Computed values

| formula | symmetry | system | functional | remark | calculated band gap [eV] | experiment |
|---|---|---|---|---|---|---|
| GaCl2 | Pnna | +3% biaxial strain in the (001) plane | HSE06@PBE | - | 4.78 | - |
| gamma-P3N5 | - | (001) in-plane biaxial strain of -2.4% | PBEsol+D3(BJ) | - | 2.39 | P3N5 (amorphous): optical gap 5.1 eV (film, approximate value) |
| AlYN2 | P3m1 | - | GW (G0W0@PBE) | - | 2.71 | - |
| BP | P-6m2 | - | HSE03 | - | 0.95 | BP (F-43m): band gap 2.0 eV (298 K) |
| NbSc2SbO8 | Cm | - | DFT (r2SCAN) | - | 3.79 | - |
| NbP | I4_1md | ε = +1.6% along [110], all other strain components zero | vdW-DF2 | - | 0.00 | unstrained NbP (I41md): band gap 0 eV (a metal, no gap) |
| Ga4SnSe7 | Pc | uniaxially strained by -0.5% along [001] | DFT-PBEsol | - | 1.64 | unstrained Ga4SnSe7 (monoclinic, Pc): band gap 2.55 eV (single crystal) |
| chalcopyrite ZnSiAs2 | - | - | DFT (LDA) | - | 0.97 | band gap 1.7 eV (chalcopyrite, 300 K, direct) |
| Ru3LaSiSb | P-6m2 | - | DFT-PBE | - | 0.00 | - |
| In2Ag9Au | P4/mmm | - | DFT-PBEsol | - | 0.00 | - |
| SnSi4 | R3m | -1.2% biaxial strain in the (0001) plane | optB86b-vdW | - | 0.00 | - |
| HfPtS4 | P2/m | +0.8% biaxial strain in the (001) plane | LDA (VWN) | - | 0.55 | - |
| SnTi2Sr3O9 | P4/mmm | (001) in-plane biaxial strain of +4.5% | PBE0 | - | 3.73 | - |
| NiIBr | - | sheet, +2% biaxial strain in its plane | DFT (r2SCAN) | - | 1.31 | - |
| Bi4AsO4Br | C2/m | - | PBEsol0 | - | 1.18 | - |
| B2AlP3 | Imm2 | - | GW (G0W0@PBE) | - | 1.06 | - |
| GaInP2 | P3m1 | (10-10) in-plane biaxial strain of -2.25% | HSE06@PBE | - | 1.31 | unstrained In0.5Ga0.5P (alloy): band gap 1.99 eV (13 K, direct) |
| Zn2SSe | P3m1 | uniaxially strained by +3% along [11-20] | HSE06@PBE | - | 2.35 | - |
| rock salt BaTe | Fm-3m | - | rSCAN | - | 1.95 | - |
| cubic pyrochlore Re2Cd2O7 | - | - | HSE03 | - | 0.00 | band gap 0 eV (pyrochlore, a metal, no gap) |
| V3IrO8 | C2/m | - | vdW-DF-C09 | - | 0.00 | - |
| HgCd7Se6Te2 | Amm2 | - | PBE+D3 | - | 0.21 | - |
| Nb4CN3 | C2/m | C2/m configuration | DFT-PBE | - | 0.00 | - |
| LiBiO3 | C2/c | on the lattice of LiNbO3 | PBE0@PBE | - | 3.63 | unstrained LiBiO3 (Pccn): optical gap 1.8 eV (diffuse reflectance) |
| Sn2SSe | Pmn2_1 | (010) biaxial strain, ε∥ = +3%, ε⊥ = 0 | hybrid DFT (HSE06) | - | 1.44 | - |
| rock salt CsBr | - | - | HSE06@PBE | - | 5.44 | CsBr (CsCl type, Pm-3m): band gap 7.3 eV (mostly low-temperature values) |
| GeSi4 | R3m | uniaxially strained by +3% along [11-20] | DFT-PBEsol | doubtful: the gap is so narrow that the bands may be crossed or inverted | 0.13 | Si0.8Ge0.2 (alloy, amorphous): optical gap 1.62 eV (film, hydrogenated (a-Si1-xGex:H), glow discharge) |
| PtZrS4 | P2/m | uniaxially strained by +2% along [010] | HSE06@PBE | - | 1.15 | - |
| InP | - | (001) in-plane biaxial strain of +1% | HSE06@PBE | - | 0.95 | unstrained InP (sphalerite, F-43m): band gap 1.35 eV (at Γ) |
| Ta2Pt2SSe7 | Pm | +0.75% biaxial strain in the (001) plane | PBE+D3(BJ) | - | 0.00 | - |
| ScGe2SbSe5 | P3m1 | -0.75% biaxial strain in the (0001) plane | r²SCANh | - | 1.05 | - |
| Zn3LuPAs2 | P-6m2 | uniaxially strained by +0.5% along [0001] | PBE0@PBE | - | 2.24 | - |